Calculated properties

crystal; symmetry; case; method; remark; result; experimental value
GeSi2C3; Cm; neutral C vacancy (site 3 of 3), 54-atom cell; GGA-PBEsol; -; theoretical gap between filled and empty levels 0.000 eV; -
lanthanum copper fluoride (LaCu2F6); C2/m; (0 1 0) slab, d_slab = 6.1 Å; r²SCAN; -; surface energy 0.46 J/m²; -
NiBaSe2O8; R-3; -; SOGGA11; -; largest spin moment on one atom 1.631 μB; -
CaLa2Ag5Au; Amm2; -; PET-OMat-S (machine-learned potential); -; bulk modulus 48 GPa; -
MgRb2Cl2I2; I4/mmm; (1 0 0) slab, d_slab = 7.6 Å; HISS+SOC; -; theoretical smallest direct gap 4.190 eV; -
magnesium cadmium telluride (Mg2Cd3Te5); Cm; -; r²SCAN50; -; "theoretical widest gap near the Fermi level 4.507 eV; theoretical gap between filled and empty levels 4.507 eV"; Cd0.6Mg0.4Te (alloy, F-43m): band gap 2.35 eV (film, 5 K)
indium gallium nitride (In5GaN6); R3; O_N center (site 4 of 4), 1 out of 12; GGA-PBEsol; -; substitution energy -2.18 eV; -
Pd-Ni compound PdNi6; R-3m; -; mBEEF; -; magnetic moment 0.69 μB per atom; -
yttrium bismuth selenide (Y5Bi4Se); I4/m; v_Y⁰ center (next to 4 Bi and 2 Se), periodic cell with 30 atoms; WC; -; density of states within about 0.4 eV of the Fermi level 0.228 states/eV per atom; -
germylpotassium (KGeH3); P21/m; In_Ge center, 1 out of 6; GGA-PBEsol; -; "net spin moment of the cell 1 μB; largest spin moment on one atom 0.038 μB"; -
Sr-La-Rh compound SrLa3Rh8; R3m; v_Rh⁰ center (site 4 of 4), 36 atoms per supercell, pure elements as reference; GAM; doubtful: it includes the strain energy of another functional's geometry; formation energy 1.97 eV; -
TaGeSb; P4/nmm; (1 0 0) slab, d_slab = 5.6 Å; HISS+SOC; -; density of states within about 0.2 eV of the Fermi level 0.539 states/eV per atom; -
Cd3Mg2S4Se; Imm2; -; PET-OMat-S (machine-learned potential); -; "shear modulus (Hill average) 17.73 GPa; Young's modulus (Hill average) 47.76 GPa; Poisson's ratio (Hill average) 0.347; longitudinal speed of sound in a polycrystal 4.433 km/s; transverse speed of sound in a polycrystal 2.147 km/s; elastic Debye temperature 243.8 K"; -
Hg3SeTe2; Imm2; (0 1 0) slab, d_slab = 6.8 Å; vdW-DF2; -; electron affinity 4.75 eV; -
cubic antiperovskite Ca3GeO; Pm-3m; Se_O center, 1 out of 8; GGA-PBEsol; -; substitution energy 5.23 eV; -
Zr2Ni2GeSb; Fdd2; Ta substituting for Zr, 1 in 8; GGA-PBEsol; -; density of states within about 0.4 eV of the Fermi level 0.466 states/eV per atom; -